First-principles data

With DFT-PBEsol, we obtain for CsCrCl3 (space group P63/mmc) a mean atomic volume of 27 Å3/atom. As measured, CsCrCl3 (P63mc) has a volume of 28.38 Å³/atom (diffraction).